DFT results

At the r2SCAN+D3(BJ) level, Hg<sub>2</sub>Zn<sub>3</sub>S<sub>3</sub>Se<sub>2</sub> (space group R3m) shows an effective mass of electrons of 0.08 mₑ. According to N12, Cu<sub>2</sub>InGaTe<sub>4</sub> (space group I-42m) has a shear modulus (VRH average) of 22.95 GPa, a VRH-averaged elastic modulus E of 59.51 GPa, an elastic stiffness coefficient c<sub>11</sub> of 68.49 GPa, an elastic stiffness coefficient c<sub>12</sub> of 39.08 GPa, an elastic stiffness coefficient c<sub>13</sub> of 38.95 GPa and an elastic stiffness coefficient c<sub>33</sub> of 68.02 GPa. According to DFT-PBEsol, ScCdSn (space group Cmcm) has a cell parameter a of 4.819 Å, a lattice constant b of 8.388 Å, a lattice constant c of 6.447 Å, a theoretical density of 7.036 g/cm³, a mean nearest-neighbor separation of 2.931 Å and an average distance from Cd to its 3 nearest neighbors of 2.789 Å. According to AM05, Cd<sub>6</sub>ZnSe<sub>7</sub> (space group R3m) has a harmonic average of the effective mass of holes over crystal directions of 0.186 mₑ. At the DFT (r2SCAN) level, CaGeTe2 (space group R-3m) (at 2 GPa) shows a relative change in volume ΔV/V<sub>0</sub> of -4.003 %. According to hybrid DFT (HSE06), HfNbCSb (space group P6<sub>3</sub>mc) has an electronic density of states near the Fermi level (within about 0.2 eV) of 0.220 states/eV per atom. At the DFT (LDA) level, Zn<sub>3</sub>AlO<sub>4</sub> (space group I-42m) shows a formation energy per atom of -1.93 eV atom⁻¹. According to vdW-DF2, TiSiTa<sub>2</sub>C<sub>4</sub> (space group P2/m) has an average volume per atom of 11.0 Å³/atom. According to r2SCAN+D4, Cs<sub>2</sub>InGaH<sub>4</sub> (space group Amm2) has a calculated band gap E<sub>g</sub> of 1.09 eV. According to rev-vdW-DF2, WPd3 (space group P63/mmc) (on the lattice of WRh3) has an electronic density of states near the Fermi level (within about 0.2 eV) of 0.848 states/eV per atom. At the DFT (LDA) level, BaCaAs<sub>2</sub> (space group P-6m2) shows an average volume per atom of 29.4 Å³/atom. According to GFN1-xTB (tight binding), fluorite-type cobalt disilicide has an average volume per atom of 13.7 Å³/atom. In the lab, it shows a volume of 12.87 Å³/atom (diffraction). At the r2SCAN+D4 level, H2InI3Br2 (space group P1) shows an effective mass of electrons of 0.91 mₑ. According to MACE-MPA-0 (machine-learned potential), Cu<sub>2</sub>HgSnS<sub>4</sub> (space group I-42m) (biaxial ε<sub>∥</sub> = -0.75%, (001) plane) has an average volume per atom of 21.9 Å³/atom. According to hybrid DFT (HSE06), Sn<sub>2</sub>Cd<sub>2</sub>ZnTe<sub>5</sub> (space group R3m) has an average volume per atom of 37.9 Å³/atom. According to DFT (r2SCAN), Lu<sub>2</sub>BiSbO<sub>6</sub> (space group R3) has an average volume per atom of 16.6 Å³/atom. At the hybrid DFT (HSE06) level, RbCa<sub>2</sub>Cl<sub>5</sub> (space group Immm) (+1.2% shear, axes [010] and [100]) shows a lowest Γ-point phonon frequency excluding acoustic modes (imaginary reported as negative) of 33.33 cm^-1. At the hybrid DFT (HSE06) level, ZnHfS<sub>3</sub> (space group R-3c) shows a formation energy per atom of -1.26 eV atom⁻¹. At the DFT (r2SCAN) level, beta-cristobalite silica (space group I-42d) (biaxial ε<sub>∥</sub> = +1.6%, (001) plane) shows an average volume per atom of 15.4 Å³/atom. In experiments on unstrained SiO2 (P3121), the volume is 12.58 Å³/atom (diffraction). At the OFR2 level, CaY<sub>3</sub> (space group P-6m2) shows an electronic density of states near the Fermi level (within about 0.2 eV) of 1.825 states/eV per atom and an avg. Fermi velocity v<sub>F</sub> of 1.444 10⁵ m/s. According to rVV10, Hg<sub>5</sub>SSe<sub>2</sub>Te<sub>2</sub> (space group R3m) has an average volume per atom of 32.8 Å³/atom. At the rVV10 level, AlB<sub>2</sub>N<sub>2</sub>P (space group P3m1) shows a bulk modulus of 88 GPa. At the hybrid DFT (HSE06) level, LaRhZnGe2 (space group I-4m2) shows an electronic density of states near the Fermi level (within about 0.2 eV) of 0.376 states/eV per atom. According to DFT (r2SCAN), Cr<sub>8</sub>MgGa (space group P-1) has an electronic density of states near the Fermi level (within about 0.4 eV) of 0.730 states/eV per atom, a highest phonon frequency at q = 0 for the cell used in the calculation of 409.9 cm^-1 and an excess enthalpy over a mechanical mixture of I4/m Cr<sub>4</sub>Mg and I4/m Cr<sub>4</sub>Ga of -5.035 meV atom⁻¹. At the DFT (LDA) level, magnesium boron nitride (space group P4/mmm) (+1.2% shear, axes [110] and [001]) shows a calculated band gap E<sub>g</sub> of 0.29 eV. According to SCAN+rVV10, RhTeS<sub>2</sub> (space group C2/m) has an electronic density of states near the Fermi level (within about 0.4 eV) of 0.282 states/eV per atom. At the PET-OMat-S (machine-learned potential) level, Pd<sub>2</sub>In<sub>3</sub> (space group P-3m1) (under uniaxial strain of -1% in the [11-20] direction) (remark: without LO-TO splitting) shows a highest-frequency Γ mode without LO–TO splitting of 168 cm^-1. According to DFT-PBEsol, V<sub>3</sub>HfCN<sub>3</sub> (space group I4mm) has a bulk modulus of 304 GPa. According to HISS, NaIn<sub>2</sub>BiI<sub>6</sub> (space group R3) (remark: doubtful) has an effective mass of electrons of 0.72 mₑ. At the r2SCAN+SOC level, La<sub>2</sub>AgSi (space group Pmmm) shows an average volume per atom of 26.5 Å³/atom. At the MN15-L level, Ag<sub>2</sub>CdZrS<sub>4</sub> (space group I-42m) shows a harmonic average of the effective mass of holes over crystal directions of 1.565 mₑ. At the optB88-vdW level, Ti<sub>3</sub>NbW<sub>2</sub>Al<sub>2</sub> (space group I4mm) (remark: doubtful: it includes the strain energy of another functional's geometry) shows an excess enthalpy over a mechanical mixture of P4/mmm Ti<sub>2</sub>WAl and P4/mmm Nb<sub>2</sub>WAl of -16.25 meV atom⁻¹.